compound & symmetry & system & theory & result & experimental value \\
\hline
orthorhombic Ti3Ir & Immm, No. 71 & - & MACE-MPA-0 (machine-learned potential) & polycrystalline shear modulus in the Voigt-Reuss-Hill approximation 64.79 GPa; modulus of elasticity (Hill average) 171.7 GPa; isotropic Poisson ratio (VRH) 0.325; vL (polycrystal) 5.304 km s⁻¹; transverse elastic wave velocity in the polycrystal 2.700 km s⁻¹; Debye temperature derived from elastic moduli 359.9 K & Ti3Ir (Pm-3n): Debye temperature 239 K (polycrystal, calorimetric, T³ term of the low-temperature heat capacity) \\
tetragonal Sc4SiSe3 & I4/mmm, No. 139 & uniaxial strain ∥ [100]: +2% & WC & N(E) within ~0.2 eV of EF 0.438 states/eV per atom & - \\